[MACE-MPA-0 (machine-learned potential)] Sn2PbSrO6 in P4/mmm (remark: without LO-TO splitting): maximum zone-center phonon frequency (no LO-TO splitting) = 705 cm^-1
[PET-OMat-S (machine-learned potential)] Co3RhAl4 in Im-3m, on the lattice of Ru3RhAl4: incompressibility = 112 GPa
[DFT-PBE] GaIn3N4 in Pm, biaxially strained by +1.5% in the (001) plane, cell otherwise fixed: mean NN distance = 2.096 Å, shortest center-to-vertex distance in the N coordination polyhedron = 1.995 Å, maximum distance from N to its first-shell neighbors = 2.243 Å
[DFT-r2SCAN] Si7C in P-43m, (001) in-plane biaxial strain of -4.5%: electronic DOS in a window of about ±0.2 eV centered on the Fermi energy = 0.084 states/eV per atom, E_strained − E_unstrained = 50.69 meV atom⁻¹, avg. in-plane stress (+ = tension) = -11.04 GPa
[rev-vdW-DF2] Ni2OSI2 in Pmm2, on the lattice of Ni2OSBr2: mean NN distance = 2.243 Å, I-site bond length averaged over the 2 nearest neighbours = 2.516 Å
[DFT-r2SCAN] MnCoSn2 in P2/m: electronic DOS in a window of about ±0.4 eV centered on the Fermi energy = 0.589 states/eV per atom, spin polarisation near the Fermi level = -13.94 %, max. atomic spin moment ms = 3.321 Bohr magnetons
[PBE+D3(BJ)] Mo4S4SeTe3 in Cm, (100) in-plane biaxial strain of +1.6%: cell volume per atom = 20.6 Å³ per atom
[DFT-PBE] hexagonal FeSe in P63/mmc, -0.75% biaxial strain in the (0001) plane: cell volume per atom = 15.8 Å³ per atom [experimental value: unstrained FeSe (P63/mmc): volume = 17.02 Å³/atom (diffraction)]
[mBJ] AlSc2N3 in Immm: average electron effective mass = 0.43 m0
[DFT-PBEsol] Al4NiPt2Co in Amm2: incompressibility = 181 GPa
[PET-OMat-S (machine-learned potential)] SnGeSb2Te5 in Cm: cell volume per atom = 33.5 Å³ per atom
[DFT-PBEsol] HfNbO4 in I-4m2: volumetric mass density = 6.947 g/cm³, mean NN distance = 2.037 Å, a-axis lattice constant = 3.974 Å, Nb-site bond length averaged over the 6 nearest neighbours = 2.042 Å
[B3PW91] HgCd2Te3 in Imm2: calculated bandgap = 0.92 eV
[WC] cubic lanthanum aluminate: average electron effective mass = 0.56 m0
[DFT-r2SCAN] Ga4AsN3 in Cm: electronic DOS in a window of about ±0.2 eV centered on the Fermi energy = 0.059 states/eV per atom
[DFT-PBEsol] PbSiSb2 in R3m: volumetric mass density = 6.220 g/cm³, mean NN distance = 2.749 Å, a-axis lattice constant = 4.741 Å, c lattice constant = 19.70 Å, Sb-site bond length averaged over the 4 nearest neighbours = 2.858 Å